WSSe in P-3m1
functional: GW (G0W0@PBE)
computed E_g: 1.13 eV
experiment: WSSe (P3m1): optical gap 1.89 eV (film, 1 layer, 4 K, reflectance contrast and photoluminescence)

Mn2CaBaO6 in P4/mmm, under biaxial strain of +1.5% in the (001) plane, other dimensions fixed
functional: PBE
remark: not the ground state
computed E_g: 0.00 eV

Al2S3 in R-3c
functional: HSE06
computed E_g: 3.37 eV
experiment: Al2S3 (wurtzite): band gap 4.1 eV (298 K)

CaF2 in Pmc2_1
functional: HSE06@PBE
computed E_g: 8.62 eV
experiment: CaF2 (Fm-3m): band gap 12.5 eV

Al2MoKF6 in Fm-3m
functional: HSE06@PBE
computed E_g: 1.54 eV

2H-SiC in P63mc
functional: HSE06@PBE
computed E_g: 3.22 eV
experiment: band gap 3.2 eV (2H)

BiSbTe3 in R3m, under biaxial strain of -2.25% in the (0001) plane
functional: HSE06
computed E_g: 0.38 eV

TiHfSe4, freestanding sheet
functional: r2SCAN
computed E_g: 0.15 eV

Al3PAs2 in I-4m2, under uniaxial strain of +0.75% in the [100] direction
functional: PBE+D3(BJ)
computed E_g: 1.51 eV

TiWO4 in Cmmm, under uniaxial strain of +1% in the [010] direction
functional: PBE+rVV10L
computed E_g: 0.00 eV

Ge3Si in R3m, under biaxial strain of -1.5% in the (0001) plane
functional: PBE0@PBE
computed E_g: 1.42 eV

VO2F in P4/mmm
functional: rSCAN
computed E_g: 0.00 eV

Ag3SBr in R3, at the lattice parameters of Ag3SI
functional: HSE06@PBE
computed E_g: 1.40 eV
experiment: Ag3SBr (cubic anti-perovskite, Pm-3m): band gap 0.97 eV (film, photothermal deflection spectroscopy)

Tl3AsSe3 in R3m
functional: WC
computed E_g: 0.31 eV
experiment: band gap 1.3 eV

Sn4CuAu3 in P2/m
functional: LAK
computed E_g: 0.00 eV

TaBiY2O7 in Imma
functional: HSE06
computed E_g: 3.16 eV